With DFT-r2SCAN, we obtain for trigonal PbSb2O6 (P-31m) (+2.4% biaxial strain in the (10-10) plane) a volume per atom of 15.2 Å³ per atom. Experimentally, unstrained PbSb2O6 (P-31m) has a volume of 14.54 Å³/atom (diffraction). With PBE0@PBE, we obtain for a two-dimensional structure of Sn3PbS2Se2 (-0.75% biaxial strain in its plane) a calculated energy band gap of 2.20 eV. With HSEsol, we obtain for a two-dimensional structure of MnPS3 (remark: not the ground state) an ionisation energy of 6.34 eV. With optB88-vdW, we obtain for CLYC (Cs2LiYCl6) (+2% uniaxial strain along [110]) a calculated minimum direct band gap of 4.851 eV. In the lab, unstrained Cs2LiYCl6 (Fm-3m) shows a band gap of 7.5 eV (estimate from optical spectroscopy). With MACE-MPA-0 (machine-learned potential), we obtain for tetragonal Mo4FeCoB4 (P4/m) (+1% biaxial strain in the (110) plane) a volume per atom of 10.4 Å³ per atom. With DFT (LDA), we obtain for orthorhombic TiSi2 (Immm) a volume per atom of 13.6 Å³ per atom. When TiSi2 (Fddd) is measured, the volume is 14.14 Å³/atom (diffraction). Calculations on GeSO3 (P21/m) with SevenNet-l3i5 (machine-learned potential) (remark: doubtful: it relaxed to a cell whose proportions differ from the given one's by over 8%) yield an enthalpy of formation of -1.10 eV per atom. Calculations on a two-dimensional structure of Fe2AsCl (+1.6% uniaxial strain along a shortest lattice vector) with DFT-PBEsol yield a nearest-neighbor distance averaged over all atoms of 2.401 angstrom, a z_max − z_min of the atomic positions of 3.415 angstrom, a shortest Fe–X distance (X in the first shell) of 2.399 angstrom, a maximum first-shell Fe–neighbour separation r_max of 2.414 angstrom and an in-plane transverse strain of -1.704 %. Calculations on orthorhombic ordered MgS0.6Se0.2Te0.2 (Imm2) with DFT-r2SCAN (remark: doubtful) yield a reciprocal of the direction-averaged inverse hole effective mass of 0.651 m0. Calculations on CoPdGa (Pnma) with DFT-PBE yield a highest spin moment of any atom of 1.000 μ_B. Calculations on CaCO3 (Pnma) (+1.6% biaxial strain in the (001) plane, other dimensions held) with DFT-r2SCAN yield a total energy per atom referenced to zero strain of 3.018 meV atom⁻¹ and an avg. in-plane stress (+ = tension) of 2.846 GPa. Calculations on a two-dimensional structure of BiSbSTe2 with GLLB-SC yield a calculated minimum direct band gap of 1.621 eV.